{"formula": "half-Heusler HoNiBi", "xc": "PBEsol+SOC", "magnetization M [μB per atom]": 1.23}
{"formula": "FePd8", "sg": "#139", "case": "ferromagnetically ordered", "xc": "MS1", "magnetization M [μB per atom]": 0.71}
{"formula": "Mn3As", "sg": "#223", "xc": "r2SCAN meta-GGA", "magnetization M [μB per atom]": 2.73}
{"formula": "D019 Fe3Ga", "sg": "#194", "case": "moments aligned ↑↑↓", "xc": "TM", "magnetization M [μB per atom]": 0.31}
{"formula": "Mn2AlSi", "sg": "#139", "case": "alternating spin-up and spin-down (001) planes", "xc": "r2SCAN meta-GGA", "magnetization M [μB per atom]": 0.00}
{"formula": "IrCo4Ni2", "sg": "#160", "case": "(0001) biaxial strain, ε = -2%", "xc": "BEEF-vdW", "magnetization M [μB per atom]": 1.18}
{"formula": "Ba3SrV2O8", "sg": "#38", "xc": "HSE06 hybrid DFT", "magnetization M [μB per atom]": 0.14}
{"formula": "Cs2MnF5", "sg": "#123", "xc": "HSE06 hybrid DFT", "remark": "not the ground state", "magnetization M [μB per atom]": 0.50}
{"formula": "Fe2Co2Cu5Au3", "sg": "#8", "case": "(001) biaxial strain, ε = -1%", "xc": "DFT (PBEsol)", "magnetization M [μB per atom]": 0.74}
{"formula": "Fe6GaCd", "sg": "#123", "xc": "BEEF-vdW", "magnetization M [μB per atom]": 1.83}
{"formula": "BaSrFe2O6", "sg": "P4/mmm", "case": "+6.75% shear strain between [001] and [100]", "xc": "HSE12s", "magnetization M [μB per atom]": 0.80}
{"formula": "Ca6AlFeO2", "sg": "Fm-3m", "xc": "LAK", "remark": "doubtful", "magnetization M [μB per atom]": 0.37}
{"formula": "Ru2Pt3Ag3", "sg": "#25", "xc": "DFT (PBEsol)", "magnetization M [μB per atom]": 0.33}
{"formula": "Ti3Co5Al2", "sg": "#123", "case": "+2.4% equibiaxial strain in (001), other strain components zero", "xc": "DFT (PBEsol)", "remark": "doubtful", "magnetization M [μB per atom]": 0.24}
{"formula": "CdMnSSe", "sg": "#25", "case": "ferromagnetically ordered", "xc": "DFT (PBEsol)", "magnetization M [μB per atom]": 1.25}
{"formula": "Fe2PdCo6", "sg": "#12", "xc": "DFT (PBEsol)", "magnetization M [μB per atom]": 1.71}
{"formula": "Ni2Co3Ru5", "sg": "#38", "case": "ordered Amm2 structure with 30% unlike-atom pairs", "xc": "DFT (PBEsol)", "magnetization M [μB per atom]": 0.53}
{"formula": "CrPt2Al4", "sg": "R-3m", "xc": "vdW-DF2", "magnetization M [μB per atom]": 0.00}
{"formula": "HfTaMn2", "sg": "#65", "xc": "r2SCAN meta-GGA", "magnetization M [μB per atom]": 0.13}
{"formula": "Fe4B3", "sg": "#15", "xc": "DFT-LDA", "magnetization M [μB per atom]": 0.95}
{"formula": "Sr3NbFe2S9", "sg": "P-3m1", "xc": "HSE06 hybrid DFT", "magnetization M [μB per atom]": 0.60}
{"formula": "EuCuAs", "sg": "#189", "xc": "BEEF-vdW", "magnetization M [μB per atom]": 2.32, "measured": "EuCuAs (hexagonal BeZrSi-type, P63/mmc): saturation moment per atom 2.347 μB (single crystal, in a saturating field, 2 K, magnetometry)"}
{"formula": "GdMnSi", "sg": "#129", "case": "(100) biaxial strain, ε = -1%", "xc": "r2SCAN meta-GGA", "magnetization M [μB per atom]": 3.22, "measured": "unstrained GdMnSi (PbFCl type, P4/nmm): saturation moment per atom 1.7 μB (77 K, magnetisation)"}
{"formula": "LaMn2GeSi", "sg": "#107", "case": "ferromagnetically ordered", "xc": "WC", "magnetization M [μB per atom]": 0.71}